r²SCAN+rVV10 gives NaBi₃S₅ in P1̄, no. 2 a ΔE_f of -0.6 eV/atom.

DFT-HSE06 predicts that pyrite-type ZnSe2 in Pa-3 has a calculated smallest direct gap of 2.00 eV.

DFT-r2SCAN gives CaBiSbO₆ in P312, no. 149 a ΔE_f of -1.8 eV/atom.

DFT-r2SCAN predicts that Rh₂Pt in Immm, no. 71 has a total magnetic moment per atom of 0.0 Bohr magnetons per atom.

DFT-r2SCAN gives AlGeO₃ in P3̄1m, no. 162 a highest Γ-point phonon frequency without LO–TO splitting of 821 cm^-1, a Raman shift of the strongest line from 120 to 400 cm⁻¹ of 353 cm^-1, a differential Raman cross-section per unit volume of the most intense peak between 120 and 400 cm⁻¹ of 35.4 10⁻⁹ per cm and steradian, a peak area of the strongest Raman mode in the 120–400 cm⁻¹ region normalized to the area of the entire spectrum of 10 % and a combined scattering efficiency of all Raman peaks from 120 to 400 cm⁻¹ (longitudinal optical phonons omitted) of 61.0 10⁻⁹ per cm and steradian.

at 0 K, r²SCAN gives BeHfN2 in P3m1 a largest clamped electro-optic coefficient of 2.77 pm/V, a largest clamped electro-optic figure of merit n³r/ε with ε along the field of 1.27 pm/V and a constant-strain EO figure of merit n³r in the most favorable direction of 47.4 pm/V.

DFT-r2SCAN predicts that LiTi₂O₄ spinel has a cell volume per atom of 11 Å³/atom. Measurements on it find a volume of 10.55 Å³/atom (diffraction).

DFT-HSE06 predicts that Cd₃I₅Cl in P31m, no. 157 has a calculated smallest direct gap of 3.51 eV and a calculated E_g^SOC of 3.05 eV.

DFT-r2SCAN gives Rb10Pt9S14 in R3m a ΔE_f of -0.9 eV/atom.

r²SCAN+rVV10 predicts that the (110) facet of K₂TlAsTe₃ in P2₁3, no. 198 has a surface energy of 0.3 J m⁻².

DFT-HSE06 predicts that Ra₂AuP in Fm3̄m, no. 225 has a calculated smallest direct gap of 1.28 eV, a ρ_calc of 8.54 g/cc and a decomposition energy (negative if stable) of 18 meV/atom.

DFT-r2SCAN predicts that germanium(II) selenide (GeSe) in P2₁3, no. 198 has a cell volume per atom of 25 Å³/atom. As measured, GeSe (Pnma) has a volume of 22.91 Å³/atom (diffraction).

DFT-r2SCAN gives Ti₂CoCuSn₂ in P4̄m2, no. 115 a ΔE_f of -0.4 eV/atom.

DFT-r2SCAN gives the (010) facet of NbW₃ in Immm, no. 71 a WF of 4.7 eV.

r²SCAN+rVV10 gives calcite-type scandium orthoborate in R3̄c, no. 167 a ΔE_f of -3.3 eV/atom.

DFT-r2SCAN predicts that ReOs3B4 in P-6m2 has a r2SCAN square-wire resistivity ρ (w = 8 nm, T = 300 K) of 14.5 uOhm cm.